Calculated properties

DFT (PBEsol) predicts that Ta₂WO₈ (Cm) (remark: without LO-TO splitting) has a highest-frequency Γ mode without LO–TO splitting of 981 cm-1.
HSE06 hybrid DFT gives delafossite LaCuO2 (R-3m) (+2.4% biaxial strain in the (0001) plane, other dimensions held) a computed bandgap energy of 3.80 eV.
When unstrained AlN (wurtzite, P63mc) is measured, the static permittivity is 9.14. r²SCAN+D3(BJ) gives AlN (+1.12% shear, axes [0001] and [112̄0]) an ε(0) of 8.1.
r2SCAN meta-GGA gives Na₂InSbIBr₅ (P1) an E_f of -1.18 eV/atom.
PET-MAD-S 1.6 (machine-learned potential) predicts that NbCuZn (P-6m2) has an average volume per atom of 14.4 Å³/atom.
HSE06 hybrid DFT predicts that Sr₂BaIn (P4mm) (keeping the Sr₂BaAl lattice) has a computed bandgap energy of 0.00 eV.
As measured, RuO2 (P42/mnm) has a volume of 10.46 Å³/atom (diffraction). GFN1-xTB (tight binding) predicts that RuO₂ (P4₂/mnm) has an average volume per atom of 10.6 Å³/atom.
r²SCAN+D3(BJ) predicts that Sc2Si4O11 (P-1) has a CBM effective mass of 1.65 m_0.
As measured, unstrained Ga2S3 (Cc) has a band gap of 3.2 eV. DD-RSH-CAM predicts that alpha′-Ga₂S₃ (Cc) (ε_biax = -1.2% in the (001) plane) has a computed minimum vertical band gap of 3.526 eV.
SevenNet-0 (machine-learned potential) gives PdAg2 (P-3m1) an average volume per atom of 17.1 Å³/atom.
SCAN gives TaPtGa (F-43m) a computed minimum vertical band gap of 1.355 eV.
DFT (PBEsol) predicts that CrB-type YGe (Cmcm) (remark: without LO-TO splitting) has a highest-frequency Γ mode without LO–TO splitting of 212 cm-1.
In the lab, CaMg2Sb2 (P-3m1) shows a volume of 28.51 Å³/atom (diffraction). MACE-MPA-0 (machine-learned potential) predicts that CaMg₂Sb₂ (P3̄m1) has an average volume per atom of 28.9 Å³/atom.
MACE-MPA-0 (machine-learned potential) predicts that YTiSe (P4/nmm) (remark: without LO-TO splitting) has a highest-frequency Γ mode without LO–TO splitting of 212 cm-1.
DFT (PBEsol) gives VMoN (P31m) (on the lattice of TiMoN) a D(E) averaged from about 0.2 eV below to about 0.2 eV above EF of 0.834 states/eV per atom.
Measurements on RhSn2 (I4/mcm) find a volume of 19.37 Å³/atom (diffraction). HISS gives RhSn₂ (I4/mcm) an average volume per atom of 19.1 Å³/atom.
r²SCAN+D3(BJ) predicts that PtNO₂F₆ (Cmmm) (at 1.5 GPa) has a D(E) averaged from about 0.2 eV below to about 0.2 eV above EF of 0.534 states/eV per atom, a spin polarization near the Fermi level of -93.97 % and a max. atomic spin moment ms of 0.416 Bohr magnetons.
DFT (PBEsol) predicts that Pt₃Zn (P4/mmm) has a phonon-induced electrical resistivity parallel to the basal plane at room temperature of 8.888 uOhm cm, a c-axis electron-phonon resistivity at room temperature of 18.71 uOhm cm, an electron-phonon mass enhancement parameter λ of 0.400 and a mean free path of electrons at room temperature of 8.463 nm.
r²SCAN+rVV10 predicts that InAlS₂ (Cm) has an average volume per atom of 23.9 Å³/atom.
r2SCAN meta-GGA gives Sr₂Cu (I4/mmm) (keeping the Sr₂Au lattice) a phonon-induced electrical resistivity parallel to the basal plane at room temperature of 25.75 uOhm cm, a c-axis electron-phonon resistivity at room temperature of 21.89 uOhm cm, an electron-phonon mass enhancement parameter λ of 0.370 and a mean free path of electrons at room temperature of 7.792 nm.
r2SCAN meta-GGA predicts that ScIn3O6 (Pmn21) has a maximum zone-centre phonon frequency ω_max of the modelled cell of 631.5 cm-1.
r2SCAN meta-GGA gives ZrSi2-type HfSi₂ a softest optical mode frequency at q = 0 (negative if unstable) of 111.6 cm-1.
r²SCAN+SOC predicts that Ti2MoSi (Ama2) has an E_f of -0.50 eV/atom.
GFN1-xTB (tight binding) gives SnSi₃ (P4̄m2) (at 2 GPa) a softest optical mode frequency at q = 0 (negative if unstable) of 63.91 cm-1.
DFT-LDA predicts that PbSiS4 (I-4) (remark: doubtful: it relaxed to a cell whose proportions differ from the given one's by over 8%) has a CBM effective mass of 0.44 m_0.
BEEF-vdW predicts that Zr3PdPt2Zn3In3 (Imm2) has a computed bandgap energy of 0.00 eV.
TM predicts that Ti2CuAg3 (P-6m2) (-0.75% biaxial strain in the (11-20) plane) has a D(E) averaged from about 0.2 eV below to about 0.2 eV above EF of 0.742 states/eV per atom, an E_strained − E_unstrained of 1.671 meV/atom and a mean in-plane normal stress in the tension-positive convention of -1.971 GPa.
evGW@r²SCAN gives AgIn₂AsS₂ (I4̄m2) (at 2 GPa) a computed minimum vertical band gap of 0.769 eV.
r2SCAN meta-GGA gives Sc₂S (P4/nmm) (ε_biax = +0.75% in the (100) plane) a D(E) averaged from about 0.2 eV below to about 0.2 eV above EF of 0.717 states/eV per atom, an E_strained − E_unstrained of 0.951 meV/atom and a mean in-plane normal stress in the tension-positive convention of 0.943 GPa.
r2SCAN meta-GGA gives CaRu₂GeAs (I4mm) (ε_biax = -0.5% in the (100) plane) a unit-cell edge length c of 10.05 Å, a crystallographic density Dx of 7.249 g/cm3, a ⟨dNN⟩ of 2.579 Å, a min. Ge–1NN distance of 2.418 Å, a distance from germanium to the furthest atom in its first coordination sphere of 2.669 Å and a relative change in the (100) interplanar spacing of 0.360 %.
DFT (PBEsol) gives SrBa₂Br₅Cl (Cm) a bulk elastic modulus of 30 GPa.
PET-OMAD-S (machine-learned potential) gives Zn₄SeTe₃ (Amm2) a softest optical mode frequency at q = 0 (negative if unstable) of 41.14 cm-1, an orientation-averaged phonon thermal conductivity at room temperature of 10.82 W/m·K and a mean phonon thermal conductivity κph at room temperature, excluding phonon-isotope scattering of 11.20 W/m·K.